{"formula": "CrIBr2", "sg": "C2/m, #12", "xc": "r²SCAN+rVV10", "density [g/cm³]": 4.82, "energy above competing phases [meV/atom]": 3, "cohesive energy [eV/atom]": 2.97}
{"formula": "Sn-doped Al34Ga12In2N48", "xc": "HSE (32% exact exchange)", "energy over the unstrained binaries [meV per cation]": 31}
{"formula": "Ir6In2Sn3B2", "sg": "P-62m", "xc": "LDA", "volume [Å³/atom]": 16.0}
{"formula": "TaTe2I2", "sg": "P-1, #2", "xc": "r²SCAN+rVV10", "density [g/cm³]": 6.88, "energy above competing phases [meV/atom]": 58, "cohesive energy [eV/atom]": 3.62}
{"formula": "LaSiI", "sg": "P-3m1", "xc": "r²SCAN+rVV10", "net magnetic moment [μB/atom]": 0.00}
{"formula": "wurtzite zinc telluride", "xc": "HSE06+D3", "calculated least direct gap [eV]": 2.45, "density [g/cm³]": 5.81, "energy above competing phases [meV/atom]": 7, "experimental value": "ZnTe (P63mc): band gap = 2.3 eV (nanostructure, micro-photoluminescence of single nanowires at room temperature); ZnTe (zincblende, F-43m): density = 5.64 g/cm³"}
{"formula": "NaBiF6 (sodium hexafluorobismuthate)", "sg": "R-3, #148", "xc": "HSE06", "calculated band gap [eV]": 5.31}
{"formula": "rubidium niobium chloride (RbNbCl6)", "sg": "C2/c, #15", "xc": "r2SCAN", "net magnetic moment [μB/atom]": 0.00}
{"formula": "TiTc4OsN2", "sg": "P-6m2", "xc": "r2SCAN", "formation energy [eV/atom]": -0.52}
{"formula": "germanium–silicon with 43% silicon content, grown at 500 °C and doped with gallium to 10^19.62 atoms/cm³", "xc": "HSE (25% exact exchange in Si, 33% in Ge)", "acceptor level [eV]": 0.0277}
{"formula": "intermetallic SrPd3", "sg": "Pm-3m, #221", "xc": "r2SCAN", "volume [Å³/atom]": 18.6}
{"formula": "intermetallic RaPdTl (11-2)", "sg": "C2/m, #12", "xc": "r2SCAN", "work function [eV]": 2.72}
{"formula": "intermetallic LaPd2", "sg": "Fd-3m, #227", "xc": "r2SCAN", "density [g/cm³]": 9.74, "energy above competing phases [meV/atom]": 59, "cohesive energy [eV/atom]": 4.84, "states at Fermi level [per eV per atom]": 0.41}
{"formula": "platinum gold oxide (Pt7AuO16)", "sg": "C2/m, #12", "xc": "HSE06", "calculated band gap [eV]": 0.80}
{"formula": "chalcopyrite copper aluminium ditelluride", "xc": "r²SCAN+rVV10", "energy above competing phases [meV/atom]": -32}
{"formula": "intermetallic CaLuPd2 (111)", "sg": "Fm-3m, #225", "xc": "PBE", "surface energy [J/m2]": 0.94}